Au2PdInSn4 (P2/m) ((001) in-plane biaxial strain of +1.5%) was studied in SCAN, where its N(E) within ~0.2 eV of EF equals 0.409 states/eV per atom.

Within RPBE, rocksalt ScBi (Fm-3m) is found to have a N(E) within ~0.2 eV of EF of 0.198 states/eV per atom and a mean carrier speed at the Fermi energy of 5.887 10⁵ m/s.

Zn3GeO4 (Cm) (fixed Sn3GeO4 cell) was studied in DFT-PBE (remark: doubtful), where its N(E) within ~0.2 eV of EF equals 0.071 states/eV per atom.

Ag2PdSnO4 (I-4m2) was studied in DFT-r2SCAN, where its N(E) within ~0.2 eV of EF equals 0.271 states/eV per atom.

Within DFT-r2SCAN, YB2 (P6/mmm) (fixed ScB2 cell) is found to have a N(E) within ~0.2 eV of EF of 0.326 states/eV per atom, a mean carrier speed at the Fermi energy of 5.688 10⁵ m/s, an isotropic shear modulus μ (Hill approximation) of 224.0 GPa, a Hill-averaged Young's modulus of 538.1 GPa, a C11 of 535.6 GPa and a C12 of 124.2 GPa.

TiVGeSi3 (C2) (ε_[100] = -2.4%, uniaxial) was studied in DFT-PBE, where its N(E) within ~0.2 eV of EF equals 0.371 states/eV per atom, its E_strained − E_unstrained equals 7.994 meV/atom and its uniaxial stress (+ tensile, − compressive) equals -7.551 GPa.

Within RPBE, ScCd2 (Fd-3m) (fixed ScAl2 cell) is found to have a N(E) within ~0.2 eV of EF of 1.067 states/eV per atom.

ScRuGe2 (Fm-3m) was studied in DFT-PBEsol, where its N(E) within ~0.2 eV of EF equals 0.553 states/eV per atom and its mean carrier speed at the Fermi energy equals 4.217 10⁵ m/s.

TaMoN2 (P-6m2) was studied in TPSS, where its N(E) within ~0.2 eV of EF equals 0.565 states/eV per atom and its mean carrier speed at the Fermi energy equals 3.415 10⁵ m/s.

La2Au4GaSb (R-3m) (+2.4% biaxial strain in the (10-10) plane, other dimensions held) was studied in PW91 (remark: doubtful), where its N(E) within ~0.2 eV of EF equals 0.408 states/eV per atom.

CeB3C3 (R3m) was studied in DFT-r2SCAN (remark: doubtful), where its N(E) within ~0.2 eV of EF equals 0.277 states/eV per atom, its degree of spin polarisation around EF equals 42.49 % and its max. atomic spin moment ms equals 0.595 μ_B.

Within rev-vdW-DF2, ZrTiWSi6 (P2) is found to have a N(E) within ~0.2 eV of EF of 0.253 states/eV per atom.

Within LDA+SOC, Ni is found to have a N(E) within ~0.2 eV of EF of 1.767 states/eV per atom, a mean carrier speed at the Fermi energy of 2.703 10⁵ m/s and a max. atomic spin moment ms of 0.669 μ_B. Measurements on it find an ordered moment of 0.62 μB (for Ni, neutron scattering).

Within DFT-PBE, NbWSi4 (Amm2) (+0.75% biaxial strain in the (010) plane) is found to have a N(E) within ~0.2 eV of EF of 0.610 states/eV per atom, an E_strained − E_unstrained of 1.344 meV/atom and a mean in-plane stress σ∥ (positive = tensile) of 2.048 GPa.

Co4HfZrSi4 (C2/m) was studied in WC, where its N(E) within ~0.2 eV of EF equals 0.532 states/eV per atom.

Within DFT-PBEsol, BaAl2 (Fd-3m) is found to have a N(E) within ~0.2 eV of EF of 0.564 states/eV per atom, an isotropic shear modulus μ (Hill approximation) of 33.68 GPa, a Hill-averaged Young's modulus of 81.47 GPa, a C11 of 90.42 GPa, a C12 of 24.85 GPa and a C44 of 34.29 GPa.

Within DFT-r2SCAN, HfMoC2 (P4/mmm) is found to have a N(E) within ~0.2 eV of EF of 0.381 states/eV per atom and a mean carrier speed at the Fermi energy of 6.992 10⁵ m/s.

La2RuCuSb4 (P-4m2) (-1% biaxial strain in the (100) plane) was studied in DFT-PBE, where its N(E) within ~0.2 eV of EF equals 0.724 states/eV per atom, its degree of spin polarisation around EF equals 1.53 %, its max. atomic spin moment ms equals 0.215 μ_B, its E_strained − E_unstrained equals 1.575 meV/atom and its mean in-plane stress σ∥ (positive = tensile) equals -0.971 GPa.

Within DFT (LDA), Ti2CGe MAX phase (P63/mmc) (+1% uniaxial strain along [0001]) (remark: doubtful) is found to have a N(E) within ~0.2 eV of EF of 0.415 states/eV per atom.

Hf3Zr2CN4 (R3m) was studied in TPSS (remark: doubtful), where its N(E) within ~0.2 eV of EF equals 0.314 states/eV per atom.

NiSnC (F-43m) was studied in DFT-PBE, where its N(E) within ~0.2 eV of EF equals 0.458 states/eV per atom and its mean carrier speed at the Fermi energy equals 5.140 10⁵ m/s.

GaVCGe (P3m1) (at 3 GPa) was studied in DFT (LDA), where its N(E) within ~0.2 eV of EF equals 0.653 states/eV per atom and its degree of spin polarisation around EF equals 3.64 %.

TaNbNi2Al4 (Cm) (at 7.5 GPa) was studied in DFT-PBEsol, where its N(E) within ~0.2 eV of EF equals 0.748 states/eV per atom.

A 2D sheet of BiTaSe4 (uniaxial strain of +1% in the sheet plane, transverse to the shortest primitive vector, no Poisson relaxation) was studied in DFT-PBE, where its N(E) within ~0.2 eV of EF equals 0.292 states/eV per atom, its E_strained − E_unstrained equals 0.690 meV/atom and its uniaxial membrane stress (negative in compression) equals 0.594 N/m.

Within AM05, ThPt (Cmcm) is found to have a N(E) within ~0.2 eV of EF of 0.688 states/eV per atom and a mean carrier speed at the Fermi energy of 5.119 10⁵ m/s.

Within rev-vdW-DF2, Cd2SSe (Amm2) is found to have a N(E) within ~0.2 eV of EF of 0.058 states/eV per atom.

WTiSi2 (Pmc2_1) (ε_[001] = +2%, uniaxial) was studied in DFT-PBE, where its N(E) within ~0.2 eV of EF equals 0.724 states/eV per atom.

Cu2GeTe3 (Imm2) ((100) in-plane biaxial strain of +2%) was studied in DFT-PBE, where its N(E) within ~0.2 eV of EF equals 0.197 states/eV per atom.

Within LAK, ZrTa2Si6 (C222) ((010) in-plane biaxial strain of -1.6%) is found to have a N(E) within ~0.2 eV of EF of 0.195 states/eV per atom.

AuTe2I (Pmma) was studied in PBE+D3 (remark: doubtful), where its N(E) within ~0.2 eV of EF equals 0.114 states/eV per atom.

Within DFT (LDA), SnSi3 (Pmma) is found to have a N(E) within ~0.2 eV of EF of 0.157 states/eV per atom.

theta-Ga2Cu (P4/mmm) was studied in DFT-PBE, where its N(E) within ~0.2 eV of EF equals 0.346 states/eV per atom and its mean carrier speed at the Fermi energy equals 10.40 10⁵ m/s.